Simulation summary

With DFT-PBEsol, we obtain for CuAl2O4 in Fd-3m a cell volume per atom of 9 Å3/atom. When it is measured, the volume is 9.40 Å³/atom (diffraction). Calculations on zircon-type lutetium vanadate in I4_1/amd with r2SCAN+D4 (remark: without LO-TO splitting) yield a maximum zone-center phonon frequency (no LO-TO splitting) of 928 cm⁻¹. Experimentally, it has a highest zone-centre phonon of 899 cm⁻¹ (Raman). With vdW-DF-cx, we obtain for hexagonal hafnium diboride a C33 of 462 GPa, a C44 of 269 GPa and a C66 of 269 GPa. With LAK, we obtain for tetragonal CeC2 in I4/mmm (remark: in its own antiferromagnetic order) a magnetic moment of 0.0 Bohr magnetons per atom. Calculations on NaSb in P21/c with optB86b-vdW yield an E_f of -0.3 eV per atom. Experimentally, NaSb (P21/c) has a formation enthalpy of -66.2 kJ/mol. Calculations on molybdenum(III) sulfide in P2_1/m with revPBE yield an E_f of -0.6 eV per atom. Experimentally, Mo2S3 (P21/m) has a formation enthalpy of -407 kJ/mol (298 K). With SCAN, we obtain for Heusler Pd2TiSn in Fm-3m a cell volume per atom of 16 Å3/atom. Calculations on cubic Laves phase GdAl2 with DFT-HSE06 yield a cell length a of 7.906 Å. In the lab, GdAl2 (Fd-3m) shows a = 7.9 Å (powder). With PBE0, we obtain for h-yttrium manganate in P6_3cm a cell volume per atom of 12 Å3/atom. As measured, it has a volume of 12.37 Å³/atom (180 K, diffraction). With DFT-PBEsol, we obtain for gamma′-trinickel aluminide in Pm-3m a C33 of 274 GPa, a C44 of 147 GPa and a C66 of 147 GPa. In experiments on it, the C44 is 125.1 GPa (single crystal, 300 K). Calculations on potassium lead chloride in P2_1/c with HSE06, corrected for spin-orbit coupling (remark: it relaxed far from the starting structure) yield a calculated electronic band gap of 4.0 eV. As measured, it has a band gap of 4.79 eV (monoclinic). Calculations on olivine dicobalt silicate with r2SCAN0 yield a calculated electronic band gap of 5.6 eV.